Within PET-OMat-S (machine-learned potential), wurtzite gallium(III) nitride [P6_3mc] (+0.75% (0001) biaxial strain) is found to have a volume of 11.9 Å³ per atom. Experimentally, unstrained GaN (P63mc) has a volume of 11.52 Å³/atom (diffraction).